Simulation summary

FeCu3Al4 [#123] was studied in r²SCAN, where its cell volume per atom equals 12.6 Å³/atom. Within PBEsol, Nd3B2N4 [#71] is found to have a cell volume per atom of 13.1 Å³/atom. Within r²SCAN, Ba2RuO5 [#107] is found to have a cell volume per atom of 17.4 Å³/atom. Pb4SnTeS4 [#160] was studied in r²SCAN, where its cell volume per atom equals 27.7 Å³/atom. La10Sn4O3 [#139] was studied in r2SCAN+rVV10, where its cell volume per atom equals 27.1 Å³/atom. Within PBEsol, ZrTi4N [#15] is found to have a cell volume per atom of 15.5 Å³/atom. Experiment gives Cd2Ta2O7 (Fd-3m) a volume of 12.71 Å³/atom (diffraction). Within r2SCAN+rVV10, pyrochlore cadmium pyrotantalate is found to have a cell volume per atom of 12.7 Å³/atom. HoCuAl [P-62m] was studied in r²SCAN, where its cell volume per atom equals 18.6 Å³/atom. Within r2SCAN+rVV10, MgCdZn2Te4 [#82] is found to have a cell volume per atom of 30.9 Å³/atom. Within HSE06+D3, Cu2HgSnSeS3 [#8] is found to have a cell volume per atom of 21.4 Å³/atom. Within r²SCAN, Fe4BeSi2B [#140] is found to have a cell volume per atom of 10.1 Å³/atom. As measured, ZnGeN2 (Pna21) has a volume of 11.40 Å³/atom (diffraction). beta-NaFeO2-type zinc germanium nitride was studied in r2SCAN+rVV10, where its cell volume per atom equals 11.3 Å³/atom. Within r²SCAN, Sc3Ni2Al4 [Cmcm] is found to have a cell volume per atom of 16.1 Å³/atom. Measurements on Bi2(SeO3)2(SeO4) (C2/c) find a volume of 14.59 Å³/atom (173 K, diffraction). Bi2(SeO3)2(SeO4) [#15] was studied in HSEsol, where its cell volume per atom equals 14.7 Å³/atom. BaNb4O11 [#182] was studied in HSE06, where its cell volume per atom equals 13.3 Å³/atom. Sn11MoO24 [#47] was studied in r²SCAN, where its cell volume per atom equals 12.1 Å³/atom. As measured, AgGaSe2 (I-42d) has a volume of 24.42 Å³/atom (diffraction). silver gallium selenide (AgGaSe2) [#115] was studied in HSE06+D3, where its cell volume per atom equals 23.9 Å³/atom. Within r²SCAN, CaIr2GaSi [P4/nmm] is found to have a cell volume per atom of 17.2 Å³/atom. In the lab, LaS (Fm-3m) shows a volume of 24.24 Å³/atom (diffraction). Within r2SCAN+rVV10, rock-salt LaS [Fm-3m] is found to have a cell volume per atom of 25.2 Å³/atom. Within r²SCAN, Hf2Sb3Te [#58] is found to have a cell volume per atom of 24.8 Å³/atom. Within r²SCAN, Ba3In2O5F2 [#139] is found to have a cell volume per atom of 16.7 Å³/atom. HfNbN2 [#123] was studied in r²SCAN, where its cell volume per atom equals 11.2 Å³/atom. PbZr3O7 [P21/m] was studied in r²SCAN, where its cell volume per atom equals 14.8 Å³/atom. Sc8As4S3 [#12] was studied in PBEsol, where its cell volume per atom equals 19.4 Å³/atom.